Calculated properties

DFT-LDA predicts that a neutral Ge monovacancy (V(Ge)) (next to 5 Ge, 4 Nb and 1 Ti) in TiNb₂Ge₆ [C222, orthorhombic] (calculated in a cell of 36 atoms) has a DOS near E_F (about ±0.4 eV) of 0.408 states/eV per atom.
DFT (PBEsol) predicts that Fe₅Co₃Ni₂ [C2/m, monoclinic] has a DOS near E_F (about ±0.4 eV) of 0.917 states/eV per atom, a spin polarization near the Fermi level of -63.64 % and a max. atomic spin moment m_s of 2.701 μB.
Measurements on Zn2GeO4 (R-3) find a volume of 13.41 Å³/atom (diffraction). rigid-ion Morse (force field) gives Zn2GeO4 [R-3] an atomic volume of 13.2 A^3/atom.
DFT (PBEsol) predicts that the (110) TiNbWAl surface [P4mm, tetragonal] (9.2 Å slab) has a surface energy per unit area of 2.44 J/m2.
r²SCAN+SOC predicts that Hf₂Zr₂Al₃ [Cmmm, orthorhombic] has a DOS near E_F (about ±0.4 eV) of 0.511 states/eV per atom.
r²SCAN+D3(BJ)-ATM predicts that Ba2Pd4SbS7 [P1] (middle pair) (remark: doubtful: the reference from which the result counts may be unsound) has a pairwise interaction energy ΔE_int (positive = repulsive) of -0.616 eV.
DFT (PBEsol) predicts that a neutral Pd-on-Fe antisite in Fe2Pd6Au [Fmmm] (27-atom cell) (remark: doubtful) has a cell spin magnetic moment of 22.13 μB.
B3LYP gives CuAu-ordered copper indium sulfide [P4̄m2, tetragonal] a 50th-percentile optical transition energy of 6.374 eV.
r2SCAN meta-GGA predicts that the (101) NbIr surface [P4/mmm, tetragonal] (11.4 Å slab) (remark: doubtful: the cells may differ in a second way, such as a distortion that only some of them made, so their differences needn't come from the stated change) has a surface energy per unit area of 2.28 J/m2.
r2SCAN meta-GGA gives Zr4Ir4Fe3Co [P2/m] a magnetic moment of 0.77 μ_B/atom.
r2SCAN meta-GGA gives a (100) slab of Mg₄PdAl (~10 Å thick, outermost Mg replaced by Ag) (remark: doubtful) a DOS near E_F (about ±0.2 eV) of 0.353 states/eV per atom.
Experimentally, TiS3 (P21/m) has a = 4.968, b = 3.401, c = 8.81 Å (295 K, powder X-ray diffraction, on the paper's own axes). r²SCAN+rVV10 predicts that titanium trisulfide [P2₁/m, monoclinic] has a lattice constant a of 4.995 Å, a lattice parameter b of 3.402 Å and a c of 8.819 Å.
DFT-LDA gives the (100) Ir₈Ni surface [I4/mmm, tetragonal] (8.1 Å slab) a surface energy per unit area of 4.03 J/m2.
TASK predicts that an Ir-on-Ti substitution (Ir(Ti)) in LiNbO3-type magnesium metatitanate (25% Ir doping) has a cell spin magnetic moment of 1 μB and a max. atomic spin moment m_s of 0.671 μB.
HSEsol predicts that a freestanding sheet of CdHgTe₂ has a conduction band minimum below the vacuum level of 3.70 eV.
HSE06 hybrid DFT predicts that MnFe₂Co₈Ni [Cmm2, orthorhombic] (remark: doubtful: it includes the strain energy of another functional's geometry) has a formation energy per atom of 0.00 eV atom⁻¹.